DFT results

We ran DFT (PBE) on the Cd2ZnS2Se(11-20) surface (P3m1, #156) (film thickness 6.2 Å) and found that its ionization potential (IP) is 5.8 eV.
Experiment gives CsCl (Pm-3m) an ionisation energy of 7.71 eV (photoelectric threshold). When the rock salt CsCl(001) surface (film thickness 6.9 Å) is calculated with PBE+D3(BJ), the ionization potential (IP) is 5.6 eV.
As measured, AlAs (F-43m) has an ionisation energy of 6 eV. We ran HSE06 hybrid DFT on the wurtzite AlAs(11-20) surface (film thickness 10.0 Å) and found that its ionization potential (IP) is 5.9 eV.
We ran rSCAN on a 2D form of ScGe2SbSe5 (remark: doubtful) and found that its ionization potential (IP) is 4.9 eV.
When the InGaPAs(11-20) surface (P3m1, #156) (film thickness 6.2 Å) is calculated with DFT (PBEsol), the ionization potential (IP) is 5.4 eV.
Experiment gives TiO2 (P42/mnm) an ionisation energy of 7.36 eV (single crystal, (001) face, photoelectron spectroscopy). When the (001) surface of TiO2-II (Pbcn) (9.8 Å film) is calculated with DFT (PBEsol), the ionization potential (IP) is 7.0 eV.
When the rutile GeO2(100) surface (film thickness 8.9 Å) is calculated with DFT (PBE), the ionization potential (IP) is 8.2 eV.
When the chalcopyrite CuAlS2(110) surface (film thickness 5.7 Å) is calculated with DFT (PBEsol), the ionization potential (IP) is 5.7 eV.
We ran HSE06@PBE on the ordered ZnSe0.5Te0.5(11-20) surface (R3m, #160) (film thickness 8.4 Å) and found that its ionization potential (IP) is 6.0 eV.
When a (110)-oriented slab of Cs2PtBr6 (thickness of about 8 Å, with substitution of the outermost Br by H) is calculated with DFT (PBEsol), the ionization potential (IP) is 5.5 eV.
When a 2D form of BiI3-type FeCl3 (1 monolayer) is calculated with DFT-LDA (remark: not the ground state), the ionization potential (IP) is 7.1 eV.
We ran DFT (PBEsol) on the LiYS2(11-20) surface (R-3m, #166) (film thickness 7.7 Å) and found that its ionization potential (IP) is 5.0 eV.
As measured, PbS (Fm-3m) has an ionisation energy of 5 eV (photoemission threshold). When the B1 PbS(001) surface (film thickness 11.8 Å) is calculated with PW91, the ionization potential (IP) is 4.4 eV.
When a 2D form of Mg2Zn2Br7Cl is calculated with DFT (PBEsol), the ionization potential (IP) is 7.2 eV.
When the ordered In0.6Ga0.4As(11-20) surface (Cm, #8) (film thickness 6.3 Å) is calculated with DFT (PBEsol), the ionization potential (IP) is 5.0 eV.
We ran r2SCAN+D3(BJ) on the NaScZn4N4(100) surface (P2/m, #10) (film thickness 5.8 Å) and found that its ionization potential (IP) is 3.7 eV.